{"compound": "BiCuSeTe (010) surface", "space_group": "Pmc21, no. 26", "system": "13.1 Å slab", "method": "PW91", "calculated smallest direct gap [eV]": 0.328}
{"compound": "hexagonal LiO", "space_group": "P63/mmc", "system": "(11-20) surface, 6.3 Å film", "method": "HSE06@PBE", "calculated smallest direct gap [eV]": 4.531, "experiment": "bulk LiO (P63/mmc): optical gap 3.0 eV (powder, 295 K, UV/Vis diffuse reflectance)"}
{"compound": "gold(I) iodide (AuI)", "space_group": "P42/ncm, no. 138", "method": "rVV10", "calculated smallest direct gap [eV]": 1.413}
{"compound": "BaO2S2SrZn2", "space_group": "Amm2, no. 38", "method": "PBE", "calculated smallest direct gap [eV]": 2.641}
{"compound": "CdHgBe2S4", "space_group": "P3m1", "method": "HSE06@PBE", "calculated smallest direct gap [eV]": 1.896}
{"compound": "MoO6W", "space_group": "Pmn21, no. 31", "system": "two-dimensional structure, thickness of 2 layers", "method": "rev-vdW-DF2", "calculated smallest direct gap [eV]": 2.122}
{"compound": "Al2As2GaP", "space_group": "P3m1, no. 156", "method": "HSE06@PBE", "calculated smallest direct gap [eV]": 2.197}
{"compound": "K2PtCl6-type rubidium hexachlorotellurate (111) surface", "system": "18.3 Å slab", "method": "PBE", "calculated smallest direct gap [eV]": 2.748}
{"compound": "molybdenum trioxide-II", "system": "two-dimensional structure, thickness of 2 layers", "method": "HSE06@PBE", "calculated smallest direct gap [eV]": 4.194, "experiment": "MoO3 (orthorhombic alpha-MoO3, Pnma): smallest direct gap 3.2 eV (nanostructure, diffuse reflectance spectroscopy)"}
{"compound": "In3NP2 (11-20) surface", "space_group": "P3m1, no. 156", "system": "3.9 Å slab", "method": "HSE06+D3(BJ)", "calculated smallest direct gap [eV]": 2.583}
{"compound": "α-quartz beryllium fluoride (0001) surface", "space_group": "P3121, no. 152", "system": "7.0 Å slab", "method": "r2SCAN", "calculated smallest direct gap [eV]": 8.064}
{"compound": "Al2CS (11-20) surface", "space_group": "P3m1, no. 156", "system": "3.4 Å slab", "method": "HSE06@PBE", "calculated smallest direct gap [eV]": 3.123}
{"compound": "ZnSnO3", "space_group": "C2/m", "system": "(100) surface, 6.3 Å film", "method": "PBE", "calculated smallest direct gap [eV]": 0.651, "experiment": "bulk ZnSnO3 (R-3): band gap 3.7 eV (powder, optical absorption)"}
{"compound": "scheelite-type PbWO4", "space_group": "I41/a", "system": "(001) surface, 6.0 Å film", "method": "PBE0@PBE", "calculated smallest direct gap [eV]": 4.814, "experiment": "bulk PbWO4 (I41/a): band gap 4.7 eV (thermoluminescence and photocurrent)"}
{"compound": "vacancy-ordered double perovskite cesium platinum iodide", "method": "PBE", "calculated smallest direct gap [eV]": 0.590, "experiment": "optical gap 1.3 eV (powder, UV-vis-NIR with integrating sphere)"}
{"compound": "CaI6Mg2", "space_group": "C2/m, no. 12", "system": "two-dimensional structure, thickness of 2 layers", "method": "HSE03", "calculated smallest direct gap [eV]": 4.455}
{"compound": "hafnium titanate (HfTiO4)", "space_group": "P21/c, no. 14", "system": "(010) surface plane, 9.5 Å slab", "method": "WC", "calculated smallest direct gap [eV]": 2.807}
{"compound": "Y2HfSiO7", "space_group": "Cm", "system": "(010) surface, 13.8 Å film", "method": "HSE06@PBE", "calculated smallest direct gap [eV]": 5.599}
{"compound": "Ga2SeTe", "space_group": "P3m1, no. 156", "system": "two-dimensional structure, number of layers: 1", "method": "r2SCAN", "calculated smallest direct gap [eV]": 1.697, "experiment": "GaTe0.5Se0.5 (alloy, monoclinic, C2/m): band gap 1.8 eV (nanostructure, photoluminescence)"}
{"compound": "InGaZnO4", "space_group": "R3m", "system": "(11-20) surface, 6.6 Å film", "method": "HSE06+D3(BJ)", "calculated smallest direct gap [eV]": 3.309, "experiment": "bulk InGaZnO4 (R-3m): band gap 3.27 eV (powder, optical gap)"}
{"compound": "SrF2", "space_group": "Pnma", "system": "(001) surface, 3.7 Å film", "method": "PBE0@PBE", "calculated smallest direct gap [eV]": 9.812}
{"compound": "Sc2Se3", "space_group": "Pnma", "system": "(010) surface, 5.7 Å film", "method": "HSE06", "calculated smallest direct gap [eV]": 2.240, "experiment": "bulk Sc2Se3 (Fddd): band gap 2.13 eV"}
{"compound": "AlAs3GaIn", "system": "thin film exposing the (10-10) face, slab thickness of about 7 Å, surface indexed in the ordered cell", "method": "r2SCAN", "calculated smallest direct gap [eV]": 1.264}
{"compound": "AsB2Sb (11-20) surface", "space_group": "R3m, no. 160", "system": "7.1 Å slab", "method": "HSE06", "calculated smallest direct gap [eV]": 1.570}
{"compound": "HfSSe", "space_group": "P3m1, no. 156", "system": "two-dimensional structure, thickness of 2 layers", "method": "HSE06@PBE", "calculated smallest direct gap [eV]": 2.539}
{"compound": "Ge2SSe", "space_group": "P21/m", "method": "HSE06@PBE", "calculated smallest direct gap [eV]": 1.772, "experiment": "Ge2SSe (alloy, Pnma): smallest direct gap 1.38 eV (polarised absorption and photoreflectance)"}
{"compound": "AlAsGaN (11-20) surface", "space_group": "P3m1, no. 156", "system": "7.0 Å slab", "method": "PBEsol", "calculated smallest direct gap [eV]": 0.913}
{"compound": "CN4Si2 (100) surface", "space_group": "Aea2, no. 41", "system": "13.8 Å slab", "method": "HSE06@PBE", "calculated smallest direct gap [eV]": 5.157}
{"compound": "CdLi2P2Zn (11-20) surface", "space_group": "R3m, no. 160", "system": "8.4 Å slab", "method": "PBEsol", "calculated smallest direct gap [eV]": 1.036}
{"compound": "GeSSe", "space_group": "P3m1, no. 156", "system": "two-dimensional structure, thickness of 2 layers", "method": "HSE03", "calculated smallest direct gap [eV]": 1.003}
{"compound": "Al4As3Sb (010) surface", "space_group": "Cm, no. 8", "system": "10.3 Å slab", "method": "HSE06@PBE", "calculated smallest direct gap [eV]": 1.602}
{"compound": "sodium bismuth sulfide (NaBiS2)", "space_group": "Fdd2, no. 43", "method": "HSE03", "calculated smallest direct gap [eV]": 1.668, "experiment": "NaBiS2 (alloy, Fm-3m): band gap 1.4 eV (nanostructure, optical absorption)"}